Ag2F5 (P-1): calculated and measured properties

Volume
- calculated, r²SCAN: 13.94 Å³/atom
- calculated, HSE06: 15.71 Å³/atom
- lab: 13.96 Å³/atom (diffraction)